PET-OMAD-S (machine-learned potential) run on tetragonal copper monoselenide [P4/nmm] (remark: doubtful: it includes the strain energy of another functional's geometry) finished: structural energy difference relative to the Cmcm form = 23.51 meV per atom
DFT (PBE) run on orthorhombic Al₂Cu [Immm] finished: density of electronic states g(E) within roughly 0.2 eV on either side of the Fermi level = 0.356 states/eV per atom
DFT (PBE) run on monoclinic N₈PbSi₅ [Pm] finished: harmonic mean of the directional hole effective masses = 1.988 m0
DFT (r2SCAN) run on cubic CsORb [F4̄3m] finished: conduction-band effective mass = 0.36 m0
PBE+D3(BJ) run on trigonal ordered PbSi₀.₅Ge₀.₅N₂ [P3m1], +1% biaxial strain in the (0001) plane finished: relative change in the (0001) interplanar spacing = -0.242 %
SCAN run on orthorhombic ordered Ta₀.₅Nb₀.₅N [Pmm2] finished: density of electronic states g(E) within roughly 0.2 eV on either side of the Fermi level = 0.046 states/eV per atom
PET-MAD-S 1.6 (machine-learned potential) run on cubic ordered Si₀.₅Sn₀.₅ [Pm3̄m] finished: formation energy from the elements = 0.7 eV/atom
PET-OMAD-S (machine-learned potential) run on monoclinic Al₃In₃NSb₅ [Pm] finished: formation energy from the elements = 0.0 eV/atom
HSE06@PBE run on tetragonal Cl₅InLi₂ [I4/m] finished: calculated energy band gap = 4.1 eV
DFT (PBE) run on Zr3Ti3In2C2 [P-4m2], +0.75% biaxial strain in the (001) plane finished: density of electronic states g(E) within roughly 0.2 eV on either side of the Fermi level = 0.678 states/eV per atom, strain-induced change in total energy = 1.307 meV per atom, direction-averaged in-plane stress σip (positive for tension) = 2.216 GPa
HSEsol run on zirconium molybdate, freestanding sheet, +3.2% uniaxial strain in its plane, at right angles to a shortest lattice vector finished: ionization energy = 10.0 eV
PBE+U run on cubic CoF₁₂K₄Ni₃ [Im3̄m] finished: lattice parameter a = 8.157 angstrom
revPBE run on L12 FePd₃ finished: magnetization M = 1.1 Bohr magnetons per atom; vs experiment: saturation moment per atom 1.147 μB (experimental moment per unit cell)
DFT (PBEsol) run on tetragonal Ca₂O₆SiTi [P4/mmm], P4/mmm order with 33% unlike pairs finished: volume per atom = 10 Å³ per atom; vs experiment: Ca2O6SiTi (Fm-3m): volume 10.17 Å³/atom (diffraction)
DFT (PBE) run on W4Ag3 [Fmm2], -4.5% uniaxial strain along [001], other dimensions held finished: density of electronic states g(E) within roughly 0.2 eV on either side of the Fermi level = 0.589 states/eV per atom, strain-induced change in total energy = 32.51 meV per atom, uniaxial tensile stress (negative in compression) = -14.79 GPa
DFT (PBEsol) run on tetragonal ordered W₀.₇₅Mo₀.₂₅Se₃ [P4/mmm] finished: density ρ = 5.669 g/cc, ⟨dNN⟩ = 2.441 angstrom, lattice parameter a = 9.768 angstrom, unit-cell edge length c = 4.897 angstrom, mean bond length between the Se site and its 2 nearest neighbours = 2.444 angstrom
MACE-MPA-0 (machine-learned potential) run on tetragonal AgTe₂Y [P4̄2₁m], +1% uniaxial strain along [110] finished: volume per atom = 30 Å³ per atom
PBE+U run on trigonal NiO₈Rb₃V₂ [P3̄m1] finished: maximum atom-resolved spin moment = 1.810 μ_B
DFT (PBEsol) run on bcc chromium metal finished: density of electronic states g(E) within roughly 0.2 eV on either side of the Fermi level = 0.688 states/eV per atom, mean Fermi speed = 5.417 10⁵ m/s, orientationally averaged unscreened plasma frequency = 7.380 eV, direction-averaged resistivity scaling figure of merit (ρ0λ) = 5.653 10⁻¹⁶ Ω m²
MACE-MPA-0 (machine-learned potential) run on In3Ga3N2As4 [Pm] finished: Voigt–Reuss–Hill shear modulus = 28.16 GPa, Hill-averaged Young's modulus = 73.98 GPa
vdW-DF-cx run on trigonal NbS₄W [P3̄m1] finished: formation energy from the elements = -1.3 eV/atom
PET-OMat-S (machine-learned potential) run on orthorhombic Co₂FePt [Pmmm] finished: volume per atom = 12 Å³ per atom
PBE0@PBE run on rhombohedral ordered LiTa₀.₅Nb₀.₅O₃ [R3̄], +1.5% biaxial strain in the (0001) plane finished: calculated smallest direct gap = 5.515 eV
optB88-vdW run on MoWSe4 [P-6m2] finished: calculated smallest direct gap = 1.341 eV; vs experiment: MoWSe4 (alloy, P63/mmc): smallest direct gap 1.6 eV (80 K, reflectance)